Q: What does HSE06 give for Y4AuAl3 [P4/mmm]?
A: The density of states within about 0.2 eV of the Fermi level is 0.481 states/eV per atom.

Task: estimate the HSE06 result for a Si atom occupying a Ga lattice site (SiGa) (site 1 of 3) in Cu3 Ga4 Ge1 Sr2 [P-4m2] (25% Si).
Answer: density of states within about 0.4 eV of the Fermi level 0.267 states/eV per atom

Task: estimate the rVV10 result for a W atom occupying a Mo lattice site (WMo) (site 1 of 3) in Mo2 S1 Te3 [P-6m2] (1 in 12).
Answer: substitution energy 0.23 eV

Q: What does r2SCAN give for Au1 Ru2 Ti3(110) [P4/mmm] (8.6 Å film)?
A: The mean distance to the nearest neighbour is 2.591 Å, the distance between the film's outermost nuclei is 6.644 Å and the shortest distance between two atoms is 2.466 Å.

Q: What does r2SCAN give for C1 Rh1 V2(11-20) [R3m] (8.5 Å film)?
A: The work function is 4.10 eV.

Task: estimate the r2SCAN result for Mo2 Ta1 [Fd-3m].
Answer: density 12.18 g/cm³, mean distance to the nearest neighbour 2.770 Å, lattice constant a 7.408 Å and mean distance from Mo to its 6 nearest neighbours 2.619 Å

Q: What does r2SCAN give for Rh2AgAu3Zn6 [I4mm]?
A: The density is 12.11 g/cm³, the mean distance to the nearest neighbour is 2.645 Å, the lattice constant a is 4.241 Å, the lattice constant c is 19.78 Å, the mean distance from Au to its 14 nearest neighbours is 2.906 Å and the mean distance from Ag to its 14 nearest neighbours is 2.902 Å.

Q: What does PBEsol give for a neutral Te vacancy (VTe) (next to 3 Ag and 3 Sb) in Ag1 Sb1 Te2 [P-3m1] (36-atom cell, from the pure elements)?
A: The formation energy is 0.32 eV.

Task: estimate the SevenNet-l3i5 (machine-learned potential) result for a neutral Ga-on-Al antisite (GaAl) in Al1 Ga3 S2 Se2 [P3m1] (32-atom cell, from the pure elements) (remark: doubtful: it includes the strain energy of another functional's geometry).
Answer: formation energy 0.41 eV

Task: estimate the PBEsol result for the (100) surface of CeAu4Zn2 [I4/mmm] (10.4 Å film).
Answer: work function 4.59 eV

Task: estimate the PBEsol result for Al2 S2 Te1 [I4<sub>1</sub>md].
Answer: hole mass (harmonic mean over directions) 1.722 m_e, shear modulus (Hill average) 20.12 GPa, Young's modulus (Hill average) 48.67 GPa, elastic constant C11 60.48 GPa, elastic constant C12 9.21 GPa and elastic constant C13 14.97 GPa

Task: estimate the r2SCAN result for a neutral Sn vacancy (VSn) in Cu1 Pd2 Sn1 [P4/mmm] (32-atom cell).
Answer: mean outward shift of the defect site's first shell of neighbours -0.049 Å and largest shift of a host atom 0.096 Å

Task: estimate the r2SCAN result for a Ga atom occupying a Zn lattice site (GaZn) in orthorhombic Cu<sub>2</sub>ZnSiSe<sub>4</sub> (1 in 4).
Answer: substitution energy 1.41 eV

Q: What does r2SCAN+rVV10 give for the (110) surface of NiSn6Bi [C2/m] (17.1 Å film)?
A: The work function is 4.30 eV.

Q: What does HSE06 give for a (110) film of Zr4NbPd3 (about 7 Å thick, with Ni for the outermost Pd)?
A: The calculated band gap is 0.00 eV.

Task: estimate the HSE06 result for Br6 Sn1 Zr1(11-20) [R-3] (17.1 Å film).
Answer: electron affinity 4.69 eV

Q: What does PBEsol give for Cd1 Cu2 S4 Si1 [I-42m]?
A: The mean electron effective mass is 0.17 electron masses.

Q: What does PET-OMAD-S (machine-learned potential) give for B2 BaTe?
A: The volume is 36.4 Å³ per atom.
As measured, BaTe (Fm-3m) has a volume of 42.62 Å³/atom (diffraction).

Q: What does HSE06 give for Co1 Ni1(10-11) [P-3m1] (4.1 Å film) (remark: doubtful: the cells may be in different spin or electronic states, so their differences needn't come from the stated change)?
A: The net magnetic moment is 1.42 μB per atom.

Task: estimate the DD-RSH-CAM result for S substituting for O in RaSrNiWO6 [F-43m] (1 in 24) (remark: not the ground state).
Answer: calculated widest gap near the Fermi level 3.874 eV, calculated gap between filled and empty levels 3.874 eV, net spin moment of the cell 8 μB and largest spin moment on one atom 1.871 μB

Q: What does PBEsol give for a Rb atom occupying a Ba lattice site (RbBa) in Ba1 Bi1 O6 Sb1 Sr1 [R3] (1 in 4)?
A: The calculated widest gap near the Fermi level is 1.882 eV and the calculated gap between filled and empty levels is 0.000 eV.

Task: estimate the r2SCAN+D3(BJ) result for Mo4 Se5 Te3 [P1].
Answer: calculated widest gap near the Fermi level 0.813 eV and calculated gap between filled and empty levels 0.813 eV

Task: estimate the AM05 result for Ru2 Sn3 Ti3(10-10) [P-62m] (6.3 Å film).
Answer: work function 3.82 eV

Task: estimate the r2SCAN-L result for a neutral Ir vacancy (VIr) in Ba2 Ir1 Mn1 O6 [Fm-3m] (40-atom cell).
Answer: largest spin moment on one atom 3.319 μB

Q: What does mBEEF give for Al1 In2 N2 P1(010) [Imm2] (5.0 Å film)?
A: The work function is 4.18 eV.

Q: What does PBEsol give for a Pb atom occupying a Tl lattice site (PbTl) (site 1 of 2) in Br4 S1 Tl6 [P4/mnc] (1 in 24) (remark: doubtful)?
A: The net spin moment of the cell is 0.464 μB and the largest spin moment on one atom is 0.033 μB.

Q: What does r2SCAN give for Co8 Ir1 [I4/mmm]?
A: The elastic constant C13 is 173.2 GPa, the elastic constant C33 is 273.5 GPa, the elastic constant C44 is 157.9 GPa, the largest spin moment on one atom is 1.993 μB, the Poisson's ratio (Hill average) is 0.291 and the longitudinal speed of sound in a polycrystal is 5.693 km/s.

Q: What does rVV10 give for Nb1 Si4 Ti1(001) [C2/m] (14.3 Å film)?
A: The work function is 4.52 eV.

Q: What does MS-B86bl give for a Fe atom occupying a Mo lattice site (FeMo) (next to 1 Al, 3 Ti and 4 W) in Al1 Mo4 Ti1 W2 [R-3m] (1 in 16)?
A: The density of states within about 0.4 eV of the Fermi level is 0.786 states/eV per atom.

Q: What does r2SCAN give for Co4 Zn1(101) [I4/m] (8.9 Å film)?
A: The net magnetic moment is 1.45 μB per atom.

Task: estimate the PET-OMat-S (machine-learned potential) result for a Fe atom occupying a Cr lattice site (FeCr) in Cr1 Mo1 N4 Ti2 [P3m1] (1 in 4).
Answer: substitution energy 1.80 eV

Q: What does HSE06+D3 give for a sheet of Al2Si2P3Br3 [P31m] (2 layers)?
A: The cleavage energy is 0.16 J/m².